## Sb3TeSe2 (P-3m1)
r2SCAN+rVV10 results
average volume per atom: 29.5 Å3/atom

## Al1 In1 Te4 Zn1 (I-4), (1 0 3) slab
DFT (r2SCAN) results
surface energy per unit area: 0.42 J m-2

## Na1 S3 Tl1 (Cmc2_1)
hybrid DFT (HSE06) results
calculated E_gap: 1.69 eV

## rock salt LiBr (Fm-3m)
r2SCAN+rVV10 results
net magnetic moment μ: 0.00 Bohr magnetons per atom

## Ba3Hf2O7 (I4/mmm)
B3LYP results
calculated E_gap: 5.50 eV

## B1 YSe
DFT (r2SCAN) results
average volume per atom: 23.9 Å3/atom
measured: volume 23.19 Å³/atom (diffraction)

## Br1 O1 Ti1 (Pmmn)
rev-vdW-DF2 results
density: 4.43 g/cm^3
energy relative to competing phases: 35 meV per atom
Fermi-level density of states: 0.61 per eV per atom
measured: density 4.24 g/cm³ (orthorhombic, X-ray diffraction)

## Ag5 Cd5 Sr2 (Cmmm)
DFT (r2SCAN) results
bulk resistivity at room temperature: 13.3 uOhm cm

## Cd1 Ga1 Sb1 Te1 (Pmn2_1), temperature: 300, bands: hse06, carriers: electrons, doping: 19
derived from AMSET without the carriers' screening of phonons (r2SCAN's bands fitted to HSE06's, with spin-orbit coupling), and from the phonons' Boltzmann equation (r2SCAN+rVV10) results
peak dimensionless figure of merit for electron carriers at 300 K with the calculated phonon thermal conductivity κ_ph: 0.0339

## Bi1 Na3 O4 (P2/c), (0 2 1) slab
DFT (r2SCAN) results
surface energy per unit area: 0.76 J m-2

## K2 S3 Sn1 (P-1)
DFT (r2SCAN) results
formation energy per atom: -1.10 eV/atom

## Rb2HfS3 (Pnma)
HSE06, with r2SCAN's spin-orbit correction results
calculated photodiode band gap: 2.90 eV

## MgO2 (Pa-3)
DFT (r2SCAN) results
formation energy per atom: -1.89 eV/atom
measured: formation enthalpy -148.9 kcal/mol (298 K)

## Cu4 Lu3 Si4 (Immm)
DFT (r2SCAN) results
⟨ε_2^inter⟩ (λ = 800–2500 nm): 19.6
mean absorption cross section per unit volume of a small sphere in water at wavelengths from 700 to 1350 nm: 5.2 μm² per μm³
mean absorption cross section per unit volume of a small sphere in water at wavelengths from 400 to 700 nm: 11.6 μm² per μm³

## B4 O7 Sn1 (Pmn2_1), (2 1 0) slab
DFT (r2SCAN) results
surface energy per unit area: 0.75 J m-2

## Er1 I6 Li2 Na1 (C2)
r2SCAN+rVV10 results
shear modulus G: 10 GPa
Young's modulus of elasticity: 24 GPa

## Sr2GdMoO6 (P21/c)
r2SCAN+U results
density: 6.14 g/cm^3
energy relative to competing phases: 10 meV per atom

## GdFe2Ge2 (I4/mmm), (001) surface
DFT (r2SCAN) results
workfunction: 2.87 eV

## Rh3 Si5 (P2_1/c)
DFT (r2SCAN) results
K_0: 175 GPa

## B2 FeCo
PBEsol, Reuss's bound at 300 K results
B_R (300 K, PBEsol): 212.1 GPa
measured: bulk modulus 188 GPa (300 K)

## Mg2 O3 V1 (C2/m)
r2SCAN+U results
calculated E_gap: 2.66 eV

## Y3CSe2 (P-3m1)
rev-vdW-DF2 results
net magnetic moment μ: 0.00 Bohr magnetons per atom

## Dy2 Ga3 Pd1 (Cm), (0 0 1) slab
DFT (r2SCAN) results
surface energy per unit area: 1.17 J m-2

## YAG (Y3Al5O12)
Boltzmann equation in r2SCAN results
off-diagonal fraction κ_OD/κ_L at 300 K (BTE, r2SCAN): 11.41 %
max-to-min anisotropy ratio of the phonon thermal conductivity at 300 K from r²SCAN BTE calculations: 1.00
lattice thermal conductivity along the least conductive direction at 300 K (BTE, r2SCAN): 9.61 W/m-K
average phonon broadening relative to mode frequency at 300 K from the BTE with the r2SCAN functional: 1.25 %
κ_l,avg (300 K, phonon BTE, r2SCAN): 9.61 W/m-K
direction-averaged κ_L (r2SCAN, 300 K, 20 nm grains): 2.89 W/m-K
measured: thermal conductivity 10.7 W/(m K) (295 K)

## Cu17 Y2 (R-3m)
Meep, on r2SCAN results
wire-grid polarizer extinction ratio at 365 nm: 21.3 dB
wire-grid polarizer transmittance at 365 nm: 66 %

## Cu1 K1 Se4 Tb2 (Cmcm), (0 0 1) slab
DFT (r2SCAN) results
surface energy per unit area: 0.46 J m-2

## Ag1 Dy1 Te2 (P-42_1m)
HSEsol results
remark: 4f levels left out
calculated minimum direct band gap: 1.47 eV

## Ag2 F7 Hf1 (C2/c)
DFT (r2SCAN) results
density: 7.35 g/cm^3
energy relative to competing phases: 18 meV per atom
cohesive energy: 4.50 eV/atom

## YAlO3 perovskite
hybrid DFT (HSE06) results
highest principal lattice thermal conductivity at 300 K from the Peierls–Boltzmann equation with the HSE06 hybrid functional: 11.88 W/m-K
HSE06 isotope effect P = κ_pure/κ_nat − 1 on the lattice thermal conductivity at 300 K: 0.26 %

## Br1 S1 Ti1 (Pmmn), (0 0 1) slab
r2SCAN+rVV10 results
workfunction: 5.32 eV

## Ir2 Mg1 Si2 (I4/mmm)
DFT (r2SCAN) results
net magnetic moment μ: 0.00 Bohr magnetons per atom

## ordered Mg0.125Cd0.875Te (F-43m)
HSEsol results
calculated band gap in the presence of spin-orbit coupling: 1.37 eV
density: 5.59 g/cm^3
energy relative to competing phases: 1 meV per atom